First-principles data

DFT (r2SCAN) gives Sn2SiC [P3m1] (-1% uniaxial strain along [0001]) (remark: without LO-TO splitting) a top zone-centre optical mode of 553 cm^-1.
MACE-MPA-0 (machine-learned potential) gives In2BNP2 [Cm, #8] (-0.75% uniaxial strain parallel to [001]) (remark: without LO-TO splitting) a top zone-centre optical mode of 654 cm^-1.
hybrid DFT (HSE06) predicts that W2GaC [P63/mmc, #194] (remark: without LO-TO splitting) has a top zone-centre optical mode of 652 cm^-1.
DFT (r2SCAN) gives L10 NiPd (remark: without LO-TO splitting) a top zone-centre optical mode of 243 cm^-1.
BEEF-vdW gives WSSe [R3m, #160] (under biaxial strain of +1.5% in the (0001) plane) (remark: without LO-TO splitting) a top zone-centre optical mode of 397 cm^-1. Experiment gives WSSe (Janus 2H-type monolayer, P3m1) a highest zone-centre phonon of 420 cm⁻¹ (monolayer, 298 K, Raman).
DFT (PBEsol) gives Sc2SbAsO6 [R3m] (-0.8% biaxial strain in the (10-10) plane) (remark: without LO-TO splitting) a top zone-centre optical mode of 749 cm^-1.
DFT (r2SCAN) gives Be2Mg2OTe3 [P-4m2] (remark: without LO-TO splitting) a top zone-centre optical mode of 542 cm^-1.
DFT (PBEsol) gives Ge3Si11 [R3m] (+2.4% uniaxial strain along [1-100]) (remark: without LO-TO splitting) a top zone-centre optical mode of 490 cm^-1.
vdW-DF-C09 predicts that RbCl2F [P4/mmm, #123] (remark: without LO-TO splitting) has a top zone-centre optical mode of 433 cm^-1.
DFT (PBEsol) gives AgCuCo2O4 [P-6m2, #187] (remark: without LO-TO splitting) a top zone-centre optical mode of 703 cm^-1.
DFT (LDA) predicts that Pb5Si3 [Amm2] (remark: without LO-TO splitting) has a top zone-centre optical mode of 453 cm^-1.
rVV10 predicts that Ge2S3 [R-3] (+1% uniaxial strain along [0001]) (remark: without LO-TO splitting) has a top zone-centre optical mode of 274 cm^-1.